DFT results

orthorhombic Mo3TiC4 in Cmmm
functional: MACE-MPA-0 (machine-learned potential)
volume: 10.3 Å³ per atom

MoSi2-type Au2Al in I4/mmm, +3% biaxial strain in the (110) plane
functional: PET-OMAD-S (machine-learned potential)
volume: 16.4 Å³ per atom

cubic ZnCd3S4 in Pm-3m
functional: LDA
volume: 18.2 Å³ per atom

KLi2Bi in Pmmn
functional: PBEsol
volume: 28.3 Å³ per atom

tetragonal Ta2NbRh in P4/mmm
functional: r2SCAN+SOC
volume: 16.7 Å³ per atom

trigonal Cu4SSeTe2 in P3m1, ε_biax = +2% in the (10-10) plane
functional: MACE-MPA-0 (machine-learned potential)
volume: 22.7 Å³ per atom

cubic TiTaNb2 in F-43m
functional: rVV10
volume: 18.2 Å³ per atom

tetragonal InAl2NAs2 in I-4m2, ε_biax = +1% in the (001) plane
functional: SevenNet-0 (machine-learned potential)
volume: 19.4 Å³ per atom

tetragonal Sc2As in P4/nmm
functional: mBEEF
volume: 20.0 Å³ per atom

tetragonal CdGa2Se4 (cadmium gallium selenide) in P-42m
functional: PBEsol
volume: 25.3 Å³ per atom
experiment: CdGa2Se4 (I-4): volume 25.28 Å³/atom (diffraction)

orthorhombic BeMg3Se2Te2 in Pmm2
functional: HSE12s
volume: 27.0 Å³ per atom

rhombohedral Ti2PtNiGe2 in R3m, under uniaxial strain of +2% in the [0001] direction
functional: SevenNet-l3i5 (machine-learned potential)
volume: 16.5 Å³ per atom

MgS in P42/mnm, at 4 GPa
functional: optB88-vdW
volume: 22.4 Å³ per atom
experiment: MgS (Fm-3m) at ambient pressure: volume 17.61 Å³/atom (diffraction)

CrCdInF6 in P312
functional: r2SCAN
volume: 17.1 Å³ per atom

KSrZr2O6 in P4/mmm
functional: SevenNet-0 (machine-learned potential)
volume: 15.0 Å³ per atom

orthorhombic RbCsNa2SeS in Imm2
functional: MACE-MPA-0 (machine-learned potential)
volume: 31.6 Å³ per atom

Sr2CdAsSb in Cmc21, +1% biaxial strain in the (010) plane
functional: r2SCAN
volume: 31.9 Å³ per atom

Ruddlesden-Popper Ba2SnO4 in I4/mmm
functional: MACE-MPA-0 (machine-learned potential)
volume: 17.0 Å³ per atom
experiment: volume 16.17 Å³/atom (diffraction)

trigonal GaB2NAs2 in P3m1
functional: r2SCAN
volume: 13.1 Å³ per atom

Zr4C3O in Pm-3m
functional: r2SCAN
volume: 12.8 Å³ per atom

orthorhombic In2GaBSb3P in Pmm2
functional: HSE06
volume: 26.4 Å³ per atom

BaIrRhO6 in P312
functional: r2SCAN
volume: 14.9 Å³ per atom

InAlSb2 in P-4m2, -0.8% biaxial strain in the (001) plane
functional: MS0
volume: 31.9 Å³ per atom

Zr4Ag3In in P4/mmm
functional: SevenNet-0 (machine-learned potential)
volume: 20.7 Å³ per atom

cubic Au6InSn in Fm-3m
functional: PET-OMat-S (machine-learned potential)
volume: 19.4 Å³ per atom

tetragonal In4AlSb5 in I-4
functional: PBEsol
volume: 33.4 Å³ per atom

tetragonal MgAg2SnTe4 in I-4
functional: LDA
volume: 32.2 Å³ per atom

tetragonal CsKMg2Sb2 in P4mm
functional: ωB97X
volume: 35.4 Å³ per atom

InGaAl2N4 in C2/m
functional: PBE0
volume: 9.6 Å³ per atom

orthorhombic InGa2N3 in Imm2, ε_biax = +1% in the (100) plane
functional: GAM
volume: 13.7 Å³ per atom

In3B2NAs4 in R3m
functional: r2SCAN
volume: 19.6 Å³ per atom

TiPt2Ga in P63/mmc
functional: HSE06
volume: 15.9 Å³ per atom